Simulation summary

[DFT (r2SCAN)] Li2Ca2Ta3O10 [I4/mmm, no. 139]: atomic volume = 12.0 A^3/atom; vs experimental value: volume = 11.85 Å³/atom (diffraction)
[r2SCAN+U] Ni5(PO4)4 [P-1]: atomic volume = 11.4 A^3/atom
[r2SCAN+rVV10] aluminium thiophosphate [P-42c, no. 112]: atomic volume = 24.0 A^3/atom; vs experimental value: AlPS4 (P222): volume = 23.99 Å³/atom (diffraction)
[r2SCAN+rVV10] YMgIn [P-62m, no. 189]: atomic volume = 25.1 A^3/atom
[r2SCAN+rVV10] Ba(BrO3)2 [C2/c]: atomic volume = 17.2 A^3/atom; vs experimental value: volume = 17.99 Å³/atom (diffraction)
[DFT (r2SCAN)] β-MnO2 [P42/mnm]: atomic volume = 9.2 A^3/atom; vs experimental value: volume = 9.30 Å³/atom (diffraction)
[DFT (r2SCAN)] Ti6Pd7Al16 [Fm-3m, no. 225]: atomic volume = 15.5 A^3/atom
[DFT (r2SCAN)] gallium orthovanadate [P2/c, no. 13]: atomic volume = 9.6 A^3/atom
[r2SCAN+rVV10] K4ZnAs2 [R-3m, no. 166]: atomic volume = 35.6 A^3/atom; vs experimental value: volume = 36.67 Å³/atom (293 K, diffraction)
[hybrid DFT (HSE06)] Sr5Ta4O15 [P-3m1]: atomic volume = 13.3 A^3/atom
[rev-vdW-DF2] Sb3Te2Se [P-3m1, no. 164]: atomic volume = 31.0 A^3/atom
[DFT (r2SCAN)] Ti2Ge [P-62m, no. 189]: atomic volume = 16.2 A^3/atom